{"compound": "Al₂PAs", "space_group": "R3m", "method": "revPBE", "directional harmonic mean hole mass ⟨1/m_h*⟩⁻¹ [m₀]": 0.288}
{"compound": "hafnium zirconium titanium oxide Hf₂ZrTiO₈", "space_group": "Pm", "system": "(010)-plane biaxial strain: +4.5%", "method": "GGA-PBEsol", "remark": "doubtful", "directional harmonic mean hole mass ⟨1/m_h*⟩⁻¹ [m₀]": 1.191}
{"compound": "HgCl (mercury monochloride)", "space_group": "I4/mmm", "method": "r²SCAN+rVV10", "directional harmonic mean hole mass ⟨1/m_h*⟩⁻¹ [m₀]": 1.210, "elastic stiffness coefficient c11 [GPa]": 24.10, "elastic stiffness coefficient c12 [GPa]": 24.09, "elastic stiffness coefficient c13 [GPa]": 21.32, "elastic stiffness coefficient c33 [GPa]": 85.98, "measured": "C11 18.9 GPa (calomel, single crystal, 293 K), C12 17.2 GPa (calomel, single crystal, 293 K), C13 15.64 GPa (Brillouin scattering), C33 80.4 GPa"}
{"compound": "CrO₃ (chromic anhydride)", "space_group": "Ama2", "method": "GGA-PBE", "remark": "doubtful", "directional harmonic mean hole mass ⟨1/m_h*⟩⁻¹ [m₀]": 2.554}
{"compound": "strontium hafnium titanium oxide Sr₂HfTiO₆", "space_group": "I4/m", "method": "GGA-PBEsol", "remark": "doubtful", "directional harmonic mean hole mass ⟨1/m_h*⟩⁻¹ [m₀]": 2.015}
{"compound": "magnesium lanthanum indium oxide MgLaInO₄", "space_group": "I4mm", "system": "lattice parameters set to MgLaYO₄ values", "method": "GGA-PBEsol", "directional harmonic mean hole mass ⟨1/m_h*⟩⁻¹ [m₀]": 2.126}
{"compound": "In4P3As", "space_group": "Cm", "system": "+1.5% biaxial strain in the (001) plane", "method": "r²SCAN", "directional harmonic mean hole mass ⟨1/m_h*⟩⁻¹ [m₀]": 0.143, "elastic strain energy [meV atom⁻¹]": 4.002, "average in-plane normal stress (+ tensile, − compressive) [GPa]": 1.612}
{"compound": "LuTaO₄ (lutetium orthotantalate)", "space_group": "P2/c", "system": "uniaxial strain ε = -0.75% along [100]", "method": "GGA-PBE", "remark": "doubtful", "directional harmonic mean hole mass ⟨1/m_h*⟩⁻¹ [m₀]": 2.157}
{"compound": "scandium bismuth iron oxide ScBi₂FeO₆", "space_group": "R3", "system": "(0001)-plane biaxial strain: +1%", "method": "PBEsol+U", "directional harmonic mean hole mass ⟨1/m_h*⟩⁻¹ [m₀]": 1.268, "maximum site-projected spin moment [μB]": 4.197, "elastic strain energy [meV atom⁻¹]": 2.427, "average in-plane normal stress (+ tensile, − compressive) [GPa]": 2.997}
{"compound": "WMoS4", "space_group": "Pm", "system": "+0.75% biaxial strain in the (001) plane", "method": "PBE+D3(BJ)", "directional harmonic mean hole mass ⟨1/m_h*⟩⁻¹ [m₀]": 0.638, "elastic strain energy [meV atom⁻¹]": 1.612, "average in-plane normal stress (+ tensile, − compressive) [GPa]": 2.133}
{"compound": "potassium lanthanum tin oxide KLaSn₂O₆", "space_group": "P4/mmm", "system": "uniaxial [001] strain of +2%, laterally clamped", "method": "PBE+D3(BJ)", "remark": "doubtful", "directional harmonic mean hole mass ⟨1/m_h*⟩⁻¹ [m₀]": 1.797}
{"compound": "barium titanium tin oxide Ba₂TiSnO₆", "space_group": "P4/mmm", "system": "(001)-plane biaxial strain: +0.5%", "method": "LDA", "remark": "doubtful", "directional harmonic mean hole mass ⟨1/m_h*⟩⁻¹ [m₀]": 1.148}
{"compound": "Ge₄S₃Se₅", "space_group": "C2", "system": "(001)-plane biaxial strain: +2%, cell clamped out of plane", "method": "GGA-PBE", "directional harmonic mean hole mass ⟨1/m_h*⟩⁻¹ [m₀]": 1.707, "elastic strain energy [meV atom⁻¹]": 2.970, "average in-plane normal stress (+ tensile, − compressive) [GPa]": 0.827}
{"compound": "BaCaSn2O6", "space_group": "P4/mmm", "system": "on the lattice of BaPbSn2O6", "method": "revTPSS", "remark": "doubtful", "directional harmonic mean hole mass ⟨1/m_h*⟩⁻¹ [m₀]": 1.703}
{"compound": "Cs₂Tl₂I₃Cl₃", "space_group": "R3m", "system": "(0001)-plane biaxial strain: +0.5%", "method": "GGA-PBEsol", "directional harmonic mean hole mass ⟨1/m_h*⟩⁻¹ [m₀]": 0.667, "elastic strain energy [meV atom⁻¹]": 0.084, "average in-plane normal stress (+ tensile, − compressive) [GPa]": 0.108}
{"compound": "Na2GeO3", "space_group": "Cmc21", "system": "at 5 GPa", "method": "mBJ", "remark": "doubtful", "directional harmonic mean hole mass ⟨1/m_h*⟩⁻¹ [m₀]": 5.438}
{"compound": "BaS₂ (barium disulfide)", "space_group": "C2/c", "system": "[100], [010] shear strain component = +4.5%", "method": "GGA-PBE", "remark": "doubtful", "directional harmonic mean hole mass ⟨1/m_h*⟩⁻¹ [m₀]": 1.490}
{"compound": "tin lanthanum titanium oxide SnLa₂TiO₆", "space_group": "R3̄", "method": "GGA-PBEsol", "remark": "doubtful", "directional harmonic mean hole mass ⟨1/m_h*⟩⁻¹ [m₀]": 0.666}
{"compound": "Zn2STe", "space_group": "P-4m2", "system": "-1.5% biaxial strain in the (110) plane", "method": "rev-vdW-DF2", "directional harmonic mean hole mass ⟨1/m_h*⟩⁻¹ [m₀]": 0.205, "elastic strain energy [meV atom⁻¹]": 2.894, "average in-plane normal stress (+ tensile, − compressive) [GPa]": -1.080}
{"compound": "SiGe", "space_group": "Cm", "system": "uniaxial strain ε = -1.2% along [010]", "method": "GGA-PBEsol", "remark": "doubtful: the gap is so narrow that the bands may be inverted", "directional harmonic mean hole mass ⟨1/m_h*⟩⁻¹ [m₀]": 0.146}
{"compound": "Ba3ZrTi2O9", "space_group": "Pmm2", "system": "at 3 GPa", "method": "GGA-PBEsol", "remark": "doubtful", "directional harmonic mean hole mass ⟨1/m_h*⟩⁻¹ [m₀]": 1.252}
{"compound": "clinopyroxene magnesium metagermanate", "space_group": "C2/c", "system": "uniaxial strain ε = +1.2% along [001]", "method": "GGA-PBEsol", "directional harmonic mean hole mass ⟨1/m_h*⟩⁻¹ [m₀]": 2.027, "elastic strain energy [meV atom⁻¹]": 0.845, "σ (uniaxial, tension positive) [GPa]": 2.475}
{"compound": "kyanite (Al₂SiO₅)", "space_group": "P1̄", "system": "uniaxial strain ε = -3% along [001]", "method": "r²SCAN", "directional harmonic mean hole mass ⟨1/m_h*⟩⁻¹ [m₀]": 2.575, "elastic strain energy [meV atom⁻¹]": 8.973, "σ (uniaxial, tension positive) [GPa]": -10.06}
{"compound": "LuScSi₂O₇", "space_group": "C2", "system": "(100)-plane biaxial strain: +3.6%, cell clamped out of plane", "method": "r²SCAN", "directional harmonic mean hole mass ⟨1/m_h*⟩⁻¹ [m₀]": 3.625, "elastic strain energy [meV atom⁻¹]": 31.77, "average in-plane normal stress (+ tensile, − compressive) [GPa]": 11.14}